First-principles data

Crystal & Space group & Theory & Cell volume per atom [Å³ per atom] & experiment \\
\hline
orthorhombic PdBiSb & Pmn21 & r2SCAN+rVV10 & 25 & - \\
Fe2SbS3 & Pm & DFT (r2SCAN) & 16 & - \\
CsZnPdF6 & Imma & DFT (r2SCAN) & 16 & - \\
orthorhombic Ag3TeF7 & Cmc21 & DFT (r2SCAN) & 16 & - \\
tetragonal NiPd5Te & P4/mmm & DFT (r2SCAN) & 16 & - \\
tetragonal Sr2Pt4AuSi3 & P-4m2 & DFT (r2SCAN) & 19 & - \\
monoclinic RbLiSnCl4 & P21/m & r2SCAN+rVV10 & 28 & - \\
La3Zn2Al7 & R-3m & DFT (r2SCAN) & 21 & - \\
orthorhombic Mn3Fe & Amm2 & DFT (r2SCAN) & 13 & - \\
monoclinic (VO)2F4·3H2O & C2/c & r2SCAN+U+rVV10 & 9 & volume = 9.77 Å³/atom (173 K, diffraction) \\
monoclinic Ag2MnCl6 & P21/c & r2SCAN+U & 24 & - \\
orthorhombic Co3Ni3Rh2 & Pmmn & DFT (r2SCAN) & 12 & - \\